the anatase-type zirconia(100) surface (4.0 Å film) was studied in HSE06@PBE, where its computed minimum direct energy gap equals 6.004 eV. In the lab, bulk ZrO2 (monoclinic, P21/c) shows a smallest direct gap of 5.3 eV (electron energy loss spectroscopy).
the rubidium thallium tin fluoride RbTlSnF6 [P3m1, trigonal] was studied in DFT-HSE06, where its computed minimum direct energy gap equals 6.392 eV.
Within AM05, ordered In0.5Ga0.5P [P3m1, trigonal] is found to have a computed minimum direct energy gap of 0.537 eV. Measurements on In0.5Ga0.5P (alloy, F-43m) find a band gap of 1.98 eV.
Within HSE06@PBE, the (010) surface of Ga2AlAs3 [Imm2] (18.1 Å film) is found to have a computed minimum direct energy gap of 1.876 eV.
Within HSE06+D4, the ordered Mg0.6Zn0.4O(100) surface [C2/m, monoclinic] (17.3 Å film) is found to have a computed minimum direct energy gap of 0.839 eV.
MgZnO2 [P3m1] was studied in DFT-PBEsol, where its computed minimum direct energy gap equals 1.585 eV. Experimentally, MgZnO2 (alloy, P63mc) has a band gap of 4.5 eV (film).
A (010)-oriented surface of cadmium arsenide CdAs [Pbca, orthorhombic] (3.9 Å film) was studied in HSE06@PBE, where its computed minimum direct energy gap equals 1.457 eV.
Within r²SCAN+D3(BJ), ordered InSe0.5S0.5 [P3m1, trigonal] is found to have a computed minimum direct energy gap of 0.934 eV.
the Ga2AlP2Sb(100) surface [I-4m2, tetragonal] (8.1 Å film) was studied in DFT-PBE, where its computed minimum direct energy gap equals 0.810 eV.
Within DFT-PBEsol, the (100) surface of YSc2InN4 [I-4m2] (6.9 Å film) is found to have a computed minimum direct energy gap of 0.861 eV.
A two-dimensional structure of silver copper iodide AgCuI2 [P21/m, monoclinic] (2 layers) was studied in HSEsol, where its computed minimum direct energy gap equals 2.602 eV.
A two-dimensional structure of brucite-type H2CdO2 (1 layer) was studied in HSE06@PBE, where its computed minimum direct energy gap equals 3.885 eV.
ordered InTe0.5Se0.5 [R3m, rhombohedral] was studied in r²SCAN+D3(BJ), where its computed minimum direct energy gap equals 0.401 eV.
A sheet of BiSbSe2Te [R3m] (2 layers) was studied in r²SCAN+rVV10, where its computed minimum direct energy gap equals 0.909 eV. Experiment gives bulk BiSbSe2Te (alloy, R-3m) a band gap of 0.26 eV (5 K, onset of infrared transmittance).
Within HSE06@PBE, the MgCd2SeTe2(010) surface [Cm, monoclinic] (11.2 Å film) is found to have a computed minimum direct energy gap of 2.393 eV.
the quartz-type germanium dioxide(0001) surface (7.7 Å film) was studied in optB86b-vdW, where its computed minimum direct energy gap equals 2.563 eV. Measurements on bulk GeO2 (hexagonal, quartz type, P3121) find a band gap of 6.6 eV.
A sheet of Bi3SbTe6 [Pm] (1 layer) was studied in revPBE+D3, where its computed minimum direct energy gap equals 1.229 eV.
arsenic trisulfide (As2S3) [P-1, triclinic] was studied in DFT (LDA), where its computed minimum direct energy gap equals 1.648 eV. When As2S3 (phase not stated) is measured, the smallest direct gap is 2.9 eV (single crystal, 10 K, strong direct-transition edge, optical absorption).
A two-dimensional structure of ordered W0.5Mo0.5S2 [Cm, monoclinic] (2 layers) was studied in HSE06@PBE, where its computed minimum direct energy gap equals 2.130 eV. In the lab, bulk W0.5Mo0.5S2 (alloy, P63/mmc) shows a smallest direct gap of 1.86 eV (300 K, A exciton transition energy, exciton binding not added).
Within DFT-PBE, a (100)-oriented surface of silver titanium sulfide Ag4TiS4 [I-42m, tetragonal] (11.8 Å film) is found to have a computed minimum direct energy gap of 0.937 eV.
The (11-20) surface of Al2PAs [P3m1] (9.9 Å film) was studied in HSEsol, where its computed minimum direct energy gap equals 2.478 eV.
Within HSE06@PBE, a (11-20)-oriented surface of cesium hexafluoroantimonate (CsSbF6) [R-3, rhombohedral] (11.3 Å film) is found to have a computed minimum direct energy gap of 7.881 eV.
Within DFT-PBEsol, the rocksalt sodium bromide(001) surface [Fm-3m, cubic] (14.8 Å film) is found to have a computed minimum direct energy gap of 4.167 eV. When bulk NaBr (NaCl structure, Fm-3m) is measured, the band gap is 7.5 eV (approximate value).
ScCdInO4 [R3m] was studied in PBE0, where its computed minimum direct energy gap equals 3.554 eV.